Computed values

Ca2SnTe3 (P-3m1) by MACE-MPA-0 (machine-learned potential) → shear modulus (VRH average) 23.37 GPa, Young's modulus (Voigt–Reuss–Hill average) 57.85 GPa, C<sub>11</sub> 64.78 GPa, C<sub>12</sub> 17.72 GPa, C<sub>13</sub> 25.96 GPa, C<sub>33</sub> 62.46 GPa
t-HfO<sub>2</sub>, 7.5 GPa by PBEsol → shear modulus (VRH average) 100.8 GPa, Young's modulus (Voigt–Reuss–Hill average) 265.9 GPa, C<sub>11</sub> 449.1 GPa, C<sub>12</sub> 275.7 GPa, C<sub>13</sub> 97.54 GPa; vs measured: HfO2 (P21/c) at ambient pressure: shear modulus = 109.2 GPa (powder, sonic resonance at room temperature); HfO2 (monoclinic, P21/c) at ambient pressure: Young's modulus = 240 GPa (298 K)